First-principles data

DFT (PBEsol) predicts that the Ti-Ta-Nb-Co compound TiTaNbCo9 (P4mm) has a cell volume per atom of 11.3 Å3/atom.

DFT (PBE) predicts that lanthanum copper tantalum oxide (LaCuTa2O7) (I-4m2) has a cell volume per atom of 13.6 Å3/atom.

MACE-MPA-0+D3(BJ) (machine-learned potential) gives GaAl2B2As5 (Imm2) (ε_[100] = -1%, uniaxial) a cell volume per atom of 18.6 Å3/atom.

DFT (PBE) gives Mg2In2O5 (P63/mmc) a cell volume per atom of 13.3 Å3/atom.

DFT (PBE) gives Ti4O5 (I4/m) (at 12 GPa) a cell volume per atom of 9.7 Å3/atom.

DFT (PBE) gives V3Al (Pm-3n) a cell volume per atom of 14.0 Å3/atom.

MACE-MPA-0 (machine-learned potential) predicts that GeSi2N4 (P2_1/m) has a cell volume per atom of 11.2 Å3/atom.

DFT (PBEsol) predicts that Ta3CN2 (P-3m1) has a cell volume per atom of 10.9 Å3/atom.

DFT (PBE) gives barium zirconium titanium oxide (Ba2ZrTiO6) (P4/mmm) (under an applied pressure of 8 GPa) a cell volume per atom of 13.4 Å3/atom.

LAK gives lead tin telluride (PbSnTe2) (R-3m) a cell volume per atom of 36.2 Å3/atom.

SevenNet-0 (machine-learned potential) gives ScAlO3 (R3c) a cell volume per atom of 10.1 Å3/atom. Experiment gives ScAlO3 (Pnma) a volume of 9.30 Å³/atom (diffraction).

DFT (PBE) gives gallium aluminum arsenide (GaAlAs2) (P3m1) (P3m1 ordering, 33% unlike pairs) a cell volume per atom of 23.7 Å3/atom.

DFT (LDA) gives CoCuBC (Amm2) a cell volume per atom of 7.9 Å3/atom.

PET-OMat-S+D3(BJ) (machine-learned potential) gives SnSiGe2 (Cm) (ε_[100] = +2%, uniaxial) a cell volume per atom of 25.1 Å3/atom.

WC predicts that the Ag-Cu-Al compound AgCuAl6 (P-6m2) (under an applied pressure of 2.5 GPa) has a cell volume per atom of 16.3 Å3/atom.

MACE-MPA-0 (machine-learned potential) predicts that the Co-Pt-Sn compound CoPtSn4 (P4/mmm) has a cell volume per atom of 21.6 Å3/atom.

PET-OMat-S (machine-learned potential) predicts that CdZn3SO3 (Pm) (+0.75% biaxial strain in the (001) plane) has a cell volume per atom of 15.7 Å3/atom.

PET-OMAD-S (machine-learned potential) gives Sn2GeSe3 (P-3m1) ((10-10)-plane biaxial strain: +3%) a cell volume per atom of 25.2 Å3/atom.

rev-vdW-DF2 predicts that tin carbide (Sn2C3) (R3m) has a cell volume per atom of 14.4 Å3/atom.

SevenNet-l3i5 (machine-learned potential) gives CuPt-type InAlP2 a cell volume per atom of 23.4 Å3/atom.

DFT (LDA) gives Ag2CuSn (Pmm2) (-2% biaxial strain in the (001) plane) a cell volume per atom of 16.0 Å3/atom.

PBE+D3(BJ) predicts that titanium molybdenum sulfide (TiMoS4) (P2/m) ((001)-plane biaxial strain: +1%) has a cell volume per atom of 18.1 Å3/atom.

rigid-ion Morse (force field) gives Zr2SnGeO8 (I-42m) a cell volume per atom of 11.0 Å3/atom.

DFT (PBE) predicts that platinum palladium germanide (PtPdGe2) (Pmn2_1) (under an applied pressure of 5 GPa) has a cell volume per atom of 16.1 Å3/atom.